[SevenNet-0 (machine-learned potential)] H4 K2 Mg1 (I4/mmm): volume = 16.0 Å3/atom [measured: volume = 15.82 Å³/atom (diffraction)]